First-principles data

At the PET-MAD-S 1.6 (machine-learned potential) level, PbSn2S2Te (space group Cmc21) shows a formation energy of -0.44 eV/atom.
According to PET-OMat-S (machine-learned potential), the Ni-Pt-Zn compound NiPtZn6 (space group P4/mmm) (1 + 1 superlattice) has a formation energy of -0.28 eV/atom.
According to hybrid DFT (HSE06), Ga2Te3 (space group I41md) has a formation energy of -0.41 eV/atom. In the lab, Ga2Te3 (α, F-43m) shows a formation enthalpy of -239 kJ/mol.
At the PET-OMat-S (machine-learned potential) level, MnPd4Ni3 (space group I4/mmm) shows a formation energy of -0.08 eV/atom.
At the hybrid DFT (HSE06) level, ordered CaSn2Se1.5S1.5 (space group P2/m) (1 + 1 superlattice) shows a formation energy of -0.95 eV/atom.
At the PET-OMat-S (machine-learned potential) level, AuIn2Sn2Sb (gold indium tin antimonide) (space group P2/m) (1 + 1 superlattice) shows a formation energy of -0.05 eV/atom.
At the hybrid DFT (HSE06) level, CsAuTe (space group Cmcm) shows a formation energy of -0.80 eV/atom.
According to HSE06+D3(BJ), tantalum(IV) telluride (TaTe2) (space group P-6m2) (remark: doubtful: it includes the strain energy of another functional's geometry) has a formation energy of -0.40 eV/atom.
According to PET-OMat-S (machine-learned potential), indium(II) telluride (InTe) (space group P63/mmc) has a formation energy of -0.28 eV/atom. When InTe (I4/mcm) is measured, the formation enthalpy is -71.2 kJ/mol (298.15 K, direct synthesis in a calorimetric bomb).
At the DFT (r2SCAN) level, RuNiPt4 (space group Amm2) (remark: doubtful) shows a formation energy of 0.01 eV/atom.
According to r2SCAN+rVV10, RbTlF2 (rubidium thallium fluoride) (space group Amm2) (1 + 1 superlattice) has a formation energy of -2.37 eV/atom.
At the vdW-DF-cx level, AlGaSe2Te (space group R3m) (remark: doubtful: it includes the strain energy of another functional's geometry) shows a formation energy of -0.56 eV/atom.
According to rev-vdW-DF2, SrNi2Ge (strontium nickel germanide) (space group R-3m) (remark: doubtful: it includes the strain energy of another functional's geometry) has a formation energy of -0.43 eV/atom.
At the DFT (r2SCAN) level, ordered Ba0.5Sr0.5Ag2Pd (space group Amm2) (1 + 1 superlattice) shows a formation energy of -0.31 eV/atom.
According to PET-OMat-S (machine-learned potential), Sc3InSe6 (scandium indium selenide) (space group R3) has a formation energy of -1.35 eV/atom.
According to DFT-PBEsol, CdSSe2 (space group C2/m) has a formation energy of -0.08 eV/atom.
At the SevenNet-l3i5 (machine-learned potential) level, LaSF (space group P4/nmm) shows a formation energy of -3.14 eV/atom.
At the MS2 level, Ti3Pt (space group Pm-3m) (remark: doubtful: it includes the strain energy of another functional's geometry) shows a formation energy of -0.49 eV/atom.
At the LAK level, ordered ZrTe0.5Se0.5 (space group Pmc21) (remark: doubtful: it includes the strain energy of another functional's geometry) shows a formation energy of -1.03 eV/atom.
According to DFT (r2SCAN), the W-Pt-Pd compound WPt2Pd2 (space group C2/m) has a formation energy of -0.21 eV/atom.
According to DFT (r2SCAN), CoSnPb (space group P4/mbm) (1 + 1 superlattice) has a formation energy of 0.27 eV/atom.
According to r2SCAN+SOC, the V-Pd-Ir compound VPdIr4 (space group C2/m) (remark: doubtful: it includes the strain energy of another functional's geometry) has a formation energy of -0.17 eV/atom.
According to DFT-PBEsol, PtTe (platinum telluride) (space group P63/mmc) has a formation energy of -0.21 eV/atom.
At the MS-PBEl level, Ga6N3P2As (space group Pm) (remark: doubtful: it includes the strain energy of another functional's geometry) shows a formation energy of -0.17 eV/atom.